DFT results

formula; space group; case; functional; volume [Å³ per atom]; experiment
TiTaNbIr; F-43m; -; PET-OMAD-S (machine-learned potential); 15.9; -
ZnCdSSe; Cm; -1% biaxial strain in the (001) plane; r²SCAN; 23.8; -
Ba2SrMn2O8; R-3m; -; PBEsol; 14.7; -
RuPtO4; Cmmm; -; optPBE-vdW; 11.1; -
GaSi2Ge; R3m; -; PBEsol; 17.8; -
cubic Cs2AgBiCl6; -; -; PBEsol; 30.4; volume = 31.43 Å³/atom (293 K, diffraction)
BaZnOS; P63mc; -; r²SCAN; 21.5; BaZnOS (Cmcm): volume = 19.47 Å³/atom (240 K, diffraction)
K2GeMoN4; I-4; -; SOGGA; 16.4; -
Co2B; I4/mcm; +1.6% biaxial strain in the (001) plane; HSE06; 8.8; unstrained Co2B (I4/mcm): volume = 8.85 Å³/atom (diffraction)
Ti6PdIn; Pm-3; -; PBEsol; 16.4; -
MgCN2; R-3m; -; vdW-DF2; 11.6; -
Sc2ZnAl; Pmma; -; r²SCAN; 18.9; -